Calculated properties

In the lab, AgAlS2 (I-42d) shows a volume of 20.80 Å³/atom (diffraction). DFT (PBEsol) predicts that chalcopyrite AgAlS2 (#122) has a volume of 20.7 Å³ per atom.
r2SCAN+SOC gives TaNb2W3 (P4/mmm) a volume of 16.8 Å³ per atom.
r2SCAN+rVV10 predicts that CuF2O2Sr2 (#139) has a volume of 13.9 Å³ per atom.
HSE06 hybrid DFT gives Nb3C2P (P63/mmc) a frequency of the lowest Γ-point optical mode (negative values denote imaginary frequencies) of 93.95 cm^-1.
PET-MAD-S 1.6 (machine-learned potential) gives GeMo3SnTi3 (#146) a frequency of the lowest Γ-point optical mode (negative values denote imaginary frequencies) of 118.3 cm^-1.
r2SCAN meta-GGA gives Au2MoPd2 (#164) a density of electronic states g(E) within roughly 0.2 eV on either side of the Fermi level of 0.749 states/eV per atom.
HSE06 hybrid DFT gives AsBi2Sc4Te (#65) a density of electronic states g(E) within roughly 0.2 eV on either side of the Fermi level of 0.320 states/eV per atom.
r2SCAN meta-GGA gives Al3As2InP2 (#115) (ε_[110] = -1%, uniaxial) a frequency of the lowest Γ-point optical mode (negative values denote imaginary frequencies) of 63.72 cm^-1, a direction-averaged lattice contribution to the thermal conductivity at 300 K of 21.53 W/m-K, a 300 K lattice thermal conductivity (LTC) transverse to the c axis of 25.81 W/m-K, a c-axis component of the lattice thermal conductivity tensor at 300 K of 12.96 W/m-K and an isotropic average of the lattice thermal conductivity tensor at 300 K in the absence of isotopic disorder of 21.55 W/m-K.
HSE06 hybrid DFT predicts that In4LaY (#216) (remark: without LO-TO splitting) has an ω_max(Γ) of 202 cm^-1.
PET-OMat-S (machine-learned potential) gives Al2As3BiIn2 (#25) a volume of 28.7 Å³ per atom.
r2SCAN meta-GGA gives KRbLi2Te2 (P4mm) a volume of 31.4 Å³ per atom.
DFT-LDA predicts that VRu2Si (Fm-3m) (at 7.5 GPa) (remark: not the ground state) has a theoretical electronic band gap of 0.00 eV.
PET-OMat-S (machine-learned potential) gives AlHNaP (#186) a volume of 17.7 Å³ per atom.
HSE06 hybrid DFT predicts that ordered PbSi0.5Ge2.5 (#8) has a volume of 26.6 Å³ per atom.
DFT (PBEsol) gives Ag2CdGeSe2Te2 (#5) (biaxially strained by +1.5% in the (100) plane, cell otherwise fixed) (remark: doubtful: the gap is so narrow that the bands may be crossed or inverted) a theoretical electronic band gap of 0.03 eV.
HSE06 hybrid DFT predicts that LaSi2Sb (P4/mmm) has a volume of 22.3 Å³ per atom.
PET-OMat-S (machine-learned potential) gives Al5NiPd4 (#123) (remark: without LO-TO splitting) an ω_max(Γ) of 342 cm^-1.
DFT (PBEsol) gives Cu3S4Ti (#121) a volume of 17.9 Å³ per atom.
rVV10 gives Hf2ZrTaSe2Te6 (P1) a density of electronic states g(E) within roughly 0.4 eV on either side of the Fermi level of 0.430 states/eV per atom, an isotropic shear modulus μ (Hill approximation) of 20.07 GPa, a Young's modulus (Voigt–Reuss–Hill average) of 49.42 GPa, a highest Gamma-point phonon wavenumber of the calculated cell of 205.3 cm^-1, a ΔH_mix relative to HfZrSeTe3 (Cm) and HfTaSeTe3 (Cm) of 1.208 meV per atom and a Poisson's ratio (Hill) of 0.231.
AM05 gives CNNbW (#51) a density of electronic states g(E) within roughly 0.2 eV on either side of the Fermi level of 0.242 states/eV per atom.
DFT (PBEsol) predicts that In3Ru2Sc3 (#189) has an enthalpy of formation of -0.43 eV/atom.
DFT (PBEsol) predicts that Al2CuTi (#123) has a density of electronic states g(E) within roughly 0.2 eV on either side of the Fermi level of 0.458 states/eV per atom, a Fermi-surface average of vF of 4.598 10⁵ m/s, an isotropic shear modulus μ (Hill approximation) of 80.43 GPa, a Young's modulus (Voigt–Reuss–Hill average) of 198.8 GPa, a second-order elastic constant C11 of 212.7 GPa and a second-order elastic constant C12 of 77.68 GPa.
HSE06+D3(BJ) predicts that Br2INbO (#5) has a frequency of the lowest Γ-point optical mode (negative values denote imaginary frequencies) of 38.34 cm^-1.
SevenNet-0 (machine-learned potential) predicts that GeSe2 (P41212) has a volume of 29.5 Å³ per atom.